Simulation summary

| compound | space group | system | functional | remark | result | expt. |
|---|---|---|---|---|---|---|
| BeSe | P42/mnm | - | DFT (PBEsol) | - | average high-frequency dielectric constant 5.863; isotropically averaged refractive index n(λ → ∞) 2.421; n_e − n_o -0.030 | BeSe (F-43m): electronic permittivity 6.1 |
| Er2AsO2 | I4/mmm | - | SevenNet-l3i5 (machine-learned potential) | - | elastic stiffness c44 11.45 GPa; Poisson's ratio ν_H in the Hill approximation 0.337; aggregate compressional wave velocity V_P 3.657 km s⁻¹; polycrystalline shear wave velocity 1.812 km s⁻¹; elastic Debye temperature θ_D 232.2 K | - |
| CuMgZnAlTe4 | I-4 | - | PBEsol+U | - | mean atomic volume 28.6 Å³ per atom | - |
| famatinite Cu3SbS4 | I-42m | [100] axis strained uniaxially by +1% | hybrid DFT (HSE06) | doubtful | theoretical bandgap energy 0.81 eV | unstrained Cu3SbS4 (famatinite, I-42m): band gap 0.74 eV (298 K) |
| Ba2LaFeO6 | Fm-3m | on the lattice of Ba2ScFeO6 | SevenNet-0 (machine-learned potential) | without LO-TO splitting | highest Γ-point phonon frequency 834 cm-1 | - |
| D022 ZrAl3 | I4/mmm | - | HISS | without LO-TO splitting | highest Γ-point phonon frequency 354 cm-1 | - |
| HfNb2N | P4/nmm | +2% biaxial strain in the (001) plane | hybrid DFT (HSE06) | - | theoretical bandgap energy 0.00 eV | - |
| Cs3In2I5 | C2/m | - | DFT (PBEsol) | - | effective mass of electrons 0.74 m0 | - |
| CaRh2GaSi | I4mm | - | LAK | - | formation enthalpy -0.87 eV/atom | - |
| Sn3S2Se4 | P-3m1 | - | hybrid DFT (HSE06) | - | theoretical lowest direct bandgap 1.715 eV | - |
| TiNi5 | Cmmm | -3% uniaxial strain along [001] | hybrid DFT (HSE06) | - | electronic density of states near the Fermi level (within about 0.2 eV) 0.488 states/eV per atom; total energy per atom referenced to zero strain 5.448 meV atom⁻¹; uniaxial stress (+ tensile, − compressive) -4.812 GPa | - |
| RbK2F3 | Immm | - | PET-MAD-S 1.6 (machine-learned potential) | - | mean atomic volume 21.0 Å³ per atom | - |
| TaV2C | Cmcm | - | DFT (PBEsol) | - | electronic density of states near the Fermi level (within about 0.2 eV) 0.442 states/eV per atom; G_VRH 163.1 GPa; VRH-averaged elastic modulus E 408.4 GPa; Poisson's ratio ν_H in the Hill approximation 0.252; aggregate compressional wave velocity V_P 6.820 km s⁻¹; polycrystalline shear wave velocity 3.927 km s⁻¹ | - |
| Be5Ti | P6/mmm | - | MS2 | - | mean atomic volume 9.3 Å³ per atom | - |
| Ga4PNSb2 | Amm2 | - | PET-OMat-S (machine-learned potential) | - | G_VRH 25.45 GPa; VRH-averaged elastic modulus E 66.84 GPa; Poisson's ratio ν_H in the Hill approximation 0.313; Vickers hardness (empirical model) 3.843 GPa; aggregate compressional wave velocity V_P 4.221 km s⁻¹; polycrystalline shear wave velocity 2.202 km s⁻¹ | - |
| IrO2 | P42/mnm | +3% uniaxial strain along [001] | HSEsol+SOC | - | electronic density of states near the Fermi level (within about 0.2 eV) 0.266 states/eV per atom | - |
| CuGaI4 | I-4 | at 1.5 GPa | DFT (PBEsol) | - | lowest q = 0 optical phonon frequency ν_opt (minus sign if imaginary) 46.48 cm-1 | - |
| Na2AgAuSe2 | P-6m2 | - | WC | - | formation enthalpy -0.55 eV/atom | - |
| BaSnS2 | Pm | - | DFT (PBEsol) | - | mean atomic volume 27.1 Å³ per atom | BaSnS2 (P21/c): volume 28.57 Å³/atom (diffraction) |
| SrLaAg2Ga2 | P-3m1 | - | DFT (PBEsol) | doubtful: it relaxed to a cell whose proportions differ from the given one's by over 8% | electronic density of states near the Fermi level (within about 0.2 eV) 0.866 states/eV per atom | - |
| Ba2TiFeO6 | Fm-3m | - | hybrid DFT (HSE06) | - | formation enthalpy -2.55 eV/atom | - |
| BaCu2AsP | I4mm | - | PET-OMAD-S (machine-learned potential) | - | formation enthalpy -0.54 eV/atom | - |
| CsLi2SeCl | I4mm | - | DFT (PBEsol) | - | lowest q = 0 optical phonon frequency ν_opt (minus sign if imaginary) 59.02 cm-1; average high-frequency dielectric constant 3.579; isotropically averaged refractive index n(λ → ∞) 1.892; n_e − n_o -0.038 | - |
| BaBi2S4 | Cmcm | - | DFT (PBEsol) | - | formation enthalpy -0.93 eV/atom | - |